DFT results

## orthorhombic vanadium(II) chloride (Pbcm)
r²SCAN+U+rVV10 results
density: 3.12 g/cm³
energy above competing phases: 153 meV/atom
experimental value: VCl2 (P-3m1): density 3.09 g/cm³ (293 K)

## tetragonal CuNiF$_{4}$ (I4$_{1}$md)
r²SCAN+U results
largest atomic moment: 1.73 μB
magnetisation: 0.00 T
lead of parallel spins over the best other order: -22 meV per magnetic atom

## orthorhombic Ca$_{2}$SiB$_{7}$ (Pmc2$_{1}$)
r2SCAN results
energy of formation: -0.47 eV/atom

## monoclinic Pd$_{2}$IBr$_{3}$ (C2)
HSE06+D3 results
net moment: 0.00 μB/atom

## orthorhombic SrCuScSe$_{3}$ (Cmcm)
r²SCAN+rVV10 results
density: 5.36 g/cm³
energy above competing phases: -33 meV/atom
cohesive energy: 4.77 eV/atom

## rutile chromium dioxide (P4$_{2}$/mnm)
PBE results
energy of formation: -1.90 eV/atom
experimental value: formation enthalpy -596.6 kJ/mol, or -2.061 eV/atom (298 K)

## Cs3NiO2(O2)2 (P-1)
r²SCAN+U results
energy of formation: -1.08 eV/atom

## Cs2AgAsSe4 (Fddd)
r²SCAN+rVV10 results
density: 4.63 g/cm³
energy above competing phases: 20 meV/atom
cohesive energy: 3.04 eV/atom

## tetragonal La$_{2}$SnGe$_{2}$ (P4/mbm)
r2SCAN results
theoretical band gap: 0.00 eV

## orthorhombic P$_{4}$SeS$_{5}$ (C222$_{1}$)
r2SCAN results
density: 2.02 g/cm³
energy above competing phases: 60 meV/atom
cohesive energy: 3.23 eV/atom

## monoclinic WMo$_{2}$Se$_{6}$ (Cm)
r²SCAN+D4 results
density: 7.49 g/cm³
energy above competing phases: -2 meV/atom

## LaRhO3 (Pnma)
r2SCAN results
volume: 12.5 Å³/atom
experimental value: volume 12.43 Å³/atom (294 K, diffraction)

## hexagonal Zr$_{2}$Ni$_{3}$Si (P6$_{3}$/mmc), compare: mixture
RPBE against the same mixture results
energy in RPBE above the mixture of its competing phases: 57 meV per atom

## monoclinic SrEuMgNbO$_{6}$ (Cm), U: 5, valence: 3
r²SCAN+U, with Eu³⁺ and U = 5 eV results
position of the highest filled 4f level by r2SCAN+U: -4.3 eV
position of the lowest empty 4f level by r2SCAN+U: 1.6 eV

## Na2GeSi (C2/c)
r2SCAN results
volume: 24.1 Å³/atom

## tetragonal Ba$_{2}$Mn$_{4}$As$_{2}$Te$_{3}$ (I4/mmm)
r²SCAN+rVV10 results
largest atomic moment: 3.99 μB
magnetisation: 0.00 T
lead of parallel spins over the best other order: -428 meV per magnetic atom

## CuHS (P213)
HSEsol results
theoretical least direct gap: 3.35 eV
density: 3.26 g/cm³
energy above competing phases: 6 meV/atom

## hexagonal manganese(III) fluoride (P6/m)
r²SCAN+U fit to orders, Monte Carlo results
Curie temperature by the fit to orders: 171 K

## orthorhombic cesium chromium trichloride (Cmcm)
r²SCAN+U results
largest atomic moment: 3.44 μB
magnetisation: 0.00 T
lead of parallel spins over the best other order: -49 meV per magnetic atom
experimental value: CsCrCl3 (phase not stated): ordered moment 3.2 μB (for Cr, neutron diffraction)

## tetragonal Na$_{5}$CuO$_{2}$Se (P4/mmm)
r²SCAN+rVV10 results
volume: 18.8 Å³/atom

## tetragonal iron(II) fluoride (I-42d), start: HSE06
spin-polarised G₀W₀@HSE06 (with PBE+U's spin-orbit coupling added) results
band gap by G0W0 from HSE06 with spin-orbit coupling: 5.04 eV
splitting of the conduction edge between the spins by G0W0 from HSE06 with spin-orbit coupling: 0.00 eV
margin from the conduction edge up to the lowest empty d level by G0W0 from HSE06 with spin-orbit coupling: 1.74 eV

## BaAgSi (P-6m2)
r²SCAN+rVV10 results
density: 5.48 g/cm³
energy above competing phases: 115 meV/atom
cohesive energy: 3.73 eV/atom
states at Fermi level: 0.68 per eV per atom

## (ClO2)ClO4 (Cc)
r²SCAN+D4 results
volume: 14.0 Å³/atom

## Na2CaMnCl6 (R-3)
r²SCAN+U results
density: 2.36 g/cm³
energy above competing phases: 13 meV/atom